Simulation summary

SrGa2 in P6/mmm; r2SCAN; volume: 25.6 Å³/atom
GaInAsSb in P3m1, +1.5% (0001) biaxial strain; PET-OMAD-S (machine-learned potential); volume: 29.0 Å³/atom
InSbS4 in Cmmm, 8 GPa; PET-OMAD-S (machine-learned potential); volume: 21.2 Å³/atom
Cs5RbF6 in P-3m1; PBE+D3(BJ); volume: 26.9 Å³/atom
cubic perovskite BaNbO3; MACE-MPA-0 (machine-learned potential); volume: 14.3 Å³/atom; vs experiment: volume 13.18 Å³/atom (diffraction)
R8 Ge in R-3; PET-OMat-S (machine-learned potential); volume: 21.7 Å³/atom; vs experiment: Ge (Fd-3m): volume 22.63 Å³/atom (298 K, diffraction)
GaAlAsP in Pm; PBEsol; volume: 21.5 Å³/atom
BN in P-6m2; LDA; volume: 5.7 Å³/atom; vs experiment: BN (F-43m): volume 5.91 Å³/atom (diffraction)
Ti2CuAl3 in Cm, -1.5% biaxial strain in the (010) plane; MACE-MPA-0 (machine-learned potential); volume: 15.1 Å³/atom
MnFe2Ni2 in P4/mmm, [001] axis strained uniaxially by -0.75%; PET-OMat-S (machine-learned potential); volume: 11.2 Å³/atom
NaYbS2 in R-3m; PBEsol; volume: 21.3 Å³/atom; vs experiment: volume 22.07 Å³/atom (diffraction)
AuCuSn8 in C222, +0.5% biaxial strain in the (001) plane; PBE; volume: 25.5 Å³/atom
ZrCo6Ge6 in P6/mmm, +3% (0001) biaxial strain; PET-MAD-S 1.6 (machine-learned potential); volume: 13.5 Å³/atom; vs experiment: unstrained ZrCo6Ge6 (P6/mmm): volume 13.32 Å³/atom (diffraction)
hexagonal Mg2Ni in P6222; PBEsol; volume: 16.6 Å³/atom; vs experiment: volume 17.25 Å³/atom (diffraction)
InAlAsSb in P3m1; PBEsol; volume: 28.8 Å³/atom
YScGaN3 in P3m1; PET-MAD-S 1.6 (machine-learned potential); volume: 11.7 Å³/atom